formula & symmetry & system & measured & method & result \\
\hline
ordered In$_{0.75}$Ga$_{0.25}$P$_{0.5}$Sb$_{0.5}$ & #160 & - & - & DFT (r2SCAN) & lattice parameter a 4.327 Å; c 42.54 Å \\
ordered In$_{0.125}$Al$_{0.875}$P$_{0.25}$As$_{0.75}$ & #6 & Cd-on-Al substitution (site 6 of 7), 1/14 substitution & - & DFT (r2SCAN) & lattice parameter a 6.968 Å; unit cell dimension b 4.022 Å; c 13.43 Å; mean dopant-site bond length (CN = 4) 2.612 Å; volume change per atom 1.186 % \\
Sc$_{4}$Y$_{3}$LaO$_{12}$ & #6 & Al-on-Sc substitution (site 2 of 2), 1/8 substitution & - & DFT (r2SCAN) & lattice parameter a 5.451 Å; unit cell dimension b 7.899 Å; c 5.703 Å; mean dopant-site bond length (CN = 6) 1.969 Å; volume change per atom -2.020 % \\
V$_{2}$Mg$_{3}$O$_{8}$ & #64 & - & a = 6.062, b = 11.44, c = 8.315 Å (powder, 298 K, X-ray diffraction, on the paper's own axes) & hybrid DFT (HSE06) & lattice parameter a 6.040 Å; unit cell dimension b 11.43 Å; c 8.287 Å \\
V$_{3}$TaO$_{10}$ & #115 & N-on-O substitution (next to 1 V), 10% N doping & - & r2SCAN+D3(BJ) & lattice parameter a 6.639 Å; volume change per atom -0.551 % \\
ordered Hg$_{0.4}$Zn$_{0.6}$S$_{0.6}$Te$_{0.4}$ & #8 & - & - & DFT (r2SCAN) & lattice parameter a 7.146 Å; unit cell dimension b 4.147 Å; c 17.39 Å; theoretical density 6.169 g/cm³; average nearest-neighbour interatomic distance 2.454 Å; avg. distance from Zn to its 4 NNs 2.492 Å \\
karrooite (Ti$_{2}$MgO$_{5}$) & - & Cu-on-Ti substitution, 25% Cu doping & - & DFT (r2SCAN) & lattice parameter a 3.792 Å; unit cell dimension b 9.630 Å; c 9.813 Å; mean dopant-site bond length (CN = 6) 1.924 Å; volume change per atom -1.355 % \\
Al2GaP3 & C2/m & - & - & DFT (r2SCAN) & lattice parameter a 6.192 Å; unit cell dimension b 10.81 Å; c 3.582 Å; theoretical density 3.672 g/cm³; average nearest-neighbour interatomic distance 2.520 Å; avg. distance from P to its 6 NNs 2.537 Å \\